Computed values

With r2SCAN, we obtain for GeSi$_{4}$C$_{2}$ (space group R3m) a formation enthalpy of 0.32 eV per atom.
Calculations on TaNi$_{7}$ (space group P-6m2) with PBEsol yield a mean atomic volume of 11.2 Å³/atom.
Calculations on NiAs-type niobium monosulfide with r2SCAN yield a density of electronic states g(E) within roughly 0.2 eV on either side of the Fermi level of 0.660 states/eV per atom, a ⟨v$_{F}$⟩ of 5.534 10⁵ m/s, a Hill shear modulus of 105.3 GPa, a Young's modulus (Voigt–Reuss–Hill average) of 266.1 GPa, an elastic stiffness constant C$_{11}$ of 264.2 GPa and an elastic stiffness constant C$_{12}$ of 132.8 GPa.
Calculations on Cd$_{4}$HfSiO$_{8}$ (space group P2/m) with r2SCAN yield an average distance from the Hf site to its 6 nearest neighbors of 2.075 angstrom.
With vdW-DF2, we obtain for RuSb (space group Pnma) (+0.8% biaxial strain in the (010) plane) a mean atomic volume of 21.1 Å³/atom. In experiments on unstrained RuSb (Pnma), the volume is 18.15 Å³/atom (diffraction).
Calculations on Ti$_{2}$NbMoSe$_{8}$ (space group Cm) (+1% (100) biaxial strain) with HSE06 yield a density of electronic states g(E) within roughly 0.4 eV on either side of the Fermi level of 0.177 states/eV per atom, a spin polarization near the Fermi level of 11.99 % and a maximum spin magnetic moment on a single atom of 0.521 Bohr magnetons.
With PBEsol, we obtain for MoCrPt$_{6}$ (space group P4/mmm) (+2% (100) biaxial strain) a magnetization M of 0.52 μB/atom.
Calculations on VCrNi$_{12}$In$_{2}$ (space group I4/mmm) with PET-OMat-S (machine-learned potential) yield a Hill shear modulus of 81.86 GPa, a Young's modulus (Voigt–Reuss–Hill average) of 212.7 GPa, an elastic stiffness constant C$_{11}$ of 315.8 GPa, an elastic stiffness constant C$_{12}$ of 78.36 GPa, an elastic stiffness constant C$_{13}$ of 137.6 GPa and an elastic stiffness constant C$_{33}$ of 246.9 GPa.
Calculations on trirutile MgBi$_{2}$O$_{6}$ with r2SCAN yield a formation enthalpy of -1.42 eV per atom.
With r2SCAN, we obtain for Pd$_{4}$NiCuGa$_{2}$ (space group P4/mmm) a mean atomic volume of 13.6 Å³/atom.
Calculations on In$_{2}$B$_{3}$N$_{5}$ (space group I-4m2) (2 GPa) with TASK (remark: doubtful) yield an orientationally averaged effective hole mass (harmonic average) of 0.528 m_e.
With r²SCAN+D3(BJ), we obtain for C$_{22}$H$_{12}$S$_{4}$ (space group P-1) (4 GPa) (remark: doubtful: the cell isn't fully relaxed) a mean atomic volume of 9.2 Å³/atom. In experiments on C22H12S4 (P-1) at ambient pressure, the volume is 10.92 Å³/atom (93 K, diffraction).
With PET-OMAD-S (machine-learned potential), we obtain for Ti4ZrSe10 (space group P-3m1) (remark: doubtful: it includes the strain energy of another functional's geometry) a formation enthalpy of -1.17 eV per atom.
With LDA, we obtain for SeF6 (space group Im-3m) (at 6 GPa) an elastic stiffness constant C$_{11}$ of 201.7 GPa, an elastic stiffness constant C$_{12}$ of 17.43 GPa and an elastic stiffness constant C$_{44}$ of -10.61 GPa.
Calculations on Nb$_{3}$SnTe$_{6}$ (space group P6$_{3}$22) with r2SCAN yield a formation enthalpy of -0.47 eV per atom.
With HSE06+D3(BJ), we obtain for C14H8N2 (space group P21) (remark: doubtful: this method may have relaxed the cell to another structure than the given one) a conduction-band effective mass of 2.12 m_e.
With SevenNet-l3i5 (machine-learned potential), we obtain for AsInO$_{3}$ (space group Pnma) (remark: without LO-TO splitting) an ω$_{max}$(Γ) of 678 cm-1.
Calculations on Li$_{2}$Si$_{3}$O$_{7}$ (lithium trisilicate) (space group Pbcm) (+1.6% uniaxial deformation along [100]) with PBEsol yield a strain energy of 0.789 meV atom⁻¹ and a uniaxial tensile stress (negative in compression) of 1.317 GPa.
Calculations on Sr2SnPtO6 (space group Fm-3m) with r2SCAN yield a mean atomic volume of 13.0 Å³/atom.
With LDA, we obtain for Ba$_{2}$TlNbO$_{6}$ (space group R-3) (under uniaxial strain of +1.6% in the [0001] direction, other dimensions fixed) a calculated bandgap of 2.13 eV.
With rMS-RPBEl, we obtain for Ag$_{2}$BiGaSe$_{4}$ (space group C2/m) a calculated bandgap of 0.00 eV.
Calculations on Si5C3 (space group P-4m2) with LDA (remark: doubtful) yield a density of electronic states g(E) within roughly 0.2 eV on either side of the Fermi level of 0.239 states/eV per atom.
Calculations on Ru$_{5}$Cu$_{2}$Ni (space group R-3m) with r2SCAN yield a mean atomic volume of 12.9 Å³/atom.
With HSE06, we obtain for Cs$_{6}$OSe$_{2}$ (space group P-3m1) a calculated bandgap of 2.74 eV.
With LDA, we obtain for Sn3Br4I2 (space group P-3m1) (-2% biaxial strain in the (0001) plane) a conduction-band effective mass of 0.47 m_e.
With HSE06, we obtain for CsAgZnSe$_{2}$ (space group Cmme) a formation enthalpy of -0.87 eV per atom.
With MACE-MPA-0 (machine-learned potential), we obtain for Hf$_{3}$VSe$_{7}$Te (space group P3m1) (remark: doubtful: it includes the strain energy of another functional's geometry) a formation enthalpy of -1.13 eV per atom.
With SevenNet-0 (machine-learned potential), we obtain for Pd6AuCu2Sn3 (space group Pmmm) (-2.25% biaxial strain in the (010) plane) a min. optical phonon freq. at Γ (imag. as negative) of 22.97 cm-1.
Calculations on MgZr$_{2}$Pt$_{9}$ (space group P4/mmm) with SevenNet-l3i5 (machine-learned potential) yield a mean atomic volume of 16.4 Å³/atom.
Calculations on TaPt$_{3}$ (space group Pm-3m) (-2% (110) biaxial strain) with WC yield a density of electronic states g(E) within roughly 0.2 eV on either side of the Fermi level of 1.118 states/eV per atom, a ⟨v$_{F}$⟩ of 2.626 10⁵ m/s, a strain energy of 11.20 meV atom⁻¹ and a mean in-plane stress (negative in compression) of -5.234 GPa.
Calculations on TeAsCl (space group C2/m) with LAK (remark: doubtful: it includes the strain energy of another functional's geometry) yield a formation enthalpy of -0.32 eV per atom.
Calculations on Sc4SiGe3 (space group Cm) (Imm2 order) with PET-OMAD-S (machine-learned potential) yield a mean atomic volume of 18.3 Å³/atom.